Calculations on Ga₂AgRh₃ (space group P4/mmm, no. 123) with r2SCAN meta-GGA yield a volume of 14.2 Å³/atom.
With r2SCAN+D3(BJ), we obtain for N₂IBrCl₂ (space group P1̄, no. 2) a volume of 29.6 Å³/atom.
Calculations on CdAgCl₃ (space group C2/m, no. 12) with r2SCAN meta-GGA yield an average electron effective mass of 0.35 m_0.
Calculations on PtK₂Sb₂ (space group Cmcm, no. 63) with GGA-PBEsol yield a K_0 of 18 GPa.
Calculations on Be2SeTe (space group P-4m2) with GGA-PBEsol yield a volume of 19.4 Å³/atom.
Calculations on CrB4 (space group Immm) (-0.8% uniaxial strain along [100]) with HSE06 hybrid DFT yield a min. optical phonon freq. at Γ (imag. as negative) of 388.3 1/cm.
Calculations on Fe₅Hf (space group F4̄3m, no. 216) (P = 5 GPa) with HSE06 hybrid DFT yield a theoretical E_g of 0.00 eV.
With PET-MAD-S 1.6 (machine-learned potential), we obtain for Ac2NTeI (space group C2/m) a θ_D^el of 159.4 K.
With GGA-PBEsol, we obtain for YAcNa₂Te₄ (space group P2/m, no. 10) a one-third of the trace of the high-frequency dielectric tensor of 7.295 and a direction-averaged n(0) of 2.701.
Calculations on AlGaIn₂P₄ (space group Pmm2, no. 25) (constrained to the In₂GaAlAs₄ lattice) with r2SCAN+D3(BJ) yield a theoretical direct band gap of 1.031 eV.
With r2SCAN meta-GGA, we obtain for BiBaSe₃ (space group Imma, no. 74) (remark: without LO-TO splitting) a maximum zone-center phonon frequency (no LO-TO splitting) of 186 1/cm.
Calculations on InCuSiS₄ (space group I4̄, no. 82) with GGA-PBEsol yield an average electron effective mass of 0.26 m_0.
Calculations on Li₂NaSeCl (space group I4mm, no. 107) with PET-OMAD-S (machine-learned potential) yield a formation energy of -1.38 eV per atom.
Calculations on YScS₃ (space group R3c, no. 161) with r2SCAN meta-GGA yield a theoretical E_g of 2.33 eV.
Calculations on Tl₂YLaTe₄ (space group P2/m, no. 10) with DFT-LDA yield an average electron effective mass of 0.63 m_0.
With HSE06 hybrid DFT, we obtain for Na₂RbCs₃P₂ (space group P3m1, no. 156) (remark: doubtful: it relaxed to a cell whose proportions differ from the given one's by over 8%) a theoretical E_g of 0.70 eV.
Calculations on InGe2Sb (space group I-42d) with SevenNet-l3i5 (machine-learned potential) yield a volume of 29.5 Å³/atom.
Calculations on Ag₂BeSiO₄ (space group I4̄, no. 82) with HSE06 hybrid DFT (remark: doubtful) yield a directional harmonic mean hole mass ⟨1/m_h*⟩⁻¹ of 2.521 m_0.
With PET-OMat-S+D3(BJ) (machine-learned potential), we obtain for delafossite AlAgO₂ (space group R3̄m, no. 166) (+3% shear, axes [0001] and [112̄0]) a strain energy of 0.563 meV/atom and a σ_shear of 0.537 GPa.
Calculations on In₂B₄P₃Sb₃ (space group P3m1, no. 156) with PET-OMAD-S (machine-learned potential) yield a volume of 19.0 Å³/atom.
Calculations on Fe2P-type NiCoP with r2SCAN meta-GGA yield a density of electronic states g(E) within roughly 0.2 eV on either side of the Fermi level of 0.561 states/eV per atom.
Calculations on Pd₂SrAs₂ (space group I4/mmm, no. 139) with HSE06 hybrid DFT yield a density of electronic states g(E) within roughly 0.2 eV on either side of the Fermi level of 0.308 states/eV per atom.
Calculations on HfZrSi2O8 (space group I-4) (-1.2% biaxial strain in the (001) plane) with PET-OMat-S (machine-learned potential) yield a volume of 9.8 Å³/atom.
Calculations on Cu₂Ti₃ (space group I4/mmm, no. 139) (constrained to the Zr₃Cu₂ lattice) with HSE12s+SOC yield a density of electronic states g(E) within roughly 0.2 eV on either side of the Fermi level of 0.958 states/eV per atom.
With WC, we obtain for Heusler InAu₂Zr (space group Fm3̄m, no. 225) a density of electronic states g(E) within roughly 0.2 eV on either side of the Fermi level of 0.344 states/eV per atom.
Calculations on monoclinic Cu₂GeS₃ (+1.5% biaxial strain parallel to (010)) with HSE06 hybrid DFT yield a theoretical E_g of 1.26 eV. Experimentally, unstrained Cu2GeS3 (Cc) has a band gap of 1.59 eV (exciton photoluminescence).
Calculations on TaNb5Cd3Ag (space group Amm2) with r2SCAN meta-GGA yield a volume of 18.8 Å³/atom.
Calculations on RbCa3ZnPAs2 (space group Pmm2) with r2SCAN meta-GGA yield a volume of 31.0 Å³/atom.
Calculations on BaAu2SiTe3Se (space group P1) (+1.6% uniaxial strain along [100]) with HSE06 hybrid DFT (remark: without LO-TO splitting) yield a maximum zone-center phonon frequency (no LO-TO splitting) of 396 1/cm.
With r2SCAN meta-GGA, we obtain for CuScSi (space group Cmcm, no. 63) a volume of 15.9 Å³/atom.
With PET-OMat-S (machine-learned potential), we obtain for AlGaN₂ (space group R3m, no. 160) an average lattice thermal conductivity at 300 K of 130.1 W/mK, a lattice thermal conductivity perpendicular to the c axis at 300 K of 145.1 W/mK, a c-axis κ_lat at 300 K of 100.2 W/mK and an average lattice thermal conductivity of the isotopically pure crystal at 300 K of 139.5 W/mK.
With GGA-PBEsol, we obtain for CsLuS2 (space group P63/mmc) a min. optical phonon freq. at Γ (imag. as negative) of 36.21 1/cm.